Calculated properties

| compound | symmetry | system | functional | calculated energy gap [eV] | observed |
|---|---|---|---|---|---|
| w-aluminum nitride | - | - | DFT-HSE06 | 5.63 | band gap = 6.2 eV (adamantine, 300 K) |
| CsZnP | P63/mmc | - | DFT-HSE06 | 1.10 | - |
| PdMn3B2 | Fmm2 | - | r2SCAN+rVV10 | 0.00 | - |
| MgHg2SeTe2 | P3m1 | - | r2SCAN+D3(BJ) | 0.00 | - |
| ScSeF | C2/m | +2.25% biaxial strain in the (001) plane | rVV10 | 1.74 | - |
| FeS | P4/nmm | - | HISS | 0.00 | FeS (hexagonal troilite, P-62c): band gap = 0.04 eV |
| MgGeO3 (magnesium metagermanate) | P21/m | - | HSE06+D3(BJ) | 4.87 | MgGeO3 (Pbca): optical gap = 5.68 eV (polycrystal, 295 K, diffuse reflectance) |
| Be2GeSiAs4 | I-4 | - | HISS | 1.52 | - |
| Cs2KNaOI2 | Immm | +1.2% biaxial strain in the (001) plane | N12 | 1.58 | - |
| A15 Ti3Pt | - | +3% shear strain between [001] and [110] | TM | 0.00 | unstrained Ti3Pt (Pm-3n): band gap = 0 eV (a metal, no gap) |
| MgHg2Zn2Se5 | I-4m2 | - | DFT-PBEsol | 0.19 | - |
| ordered Cd0.25Zn0.75Se | P-4m2 | - | HSE12+SOC | 2.20 | Cd0.25Zn0.75Se (alloy, F-43m): band gap = 2.46 eV (film, 15 K, photoluminescence) |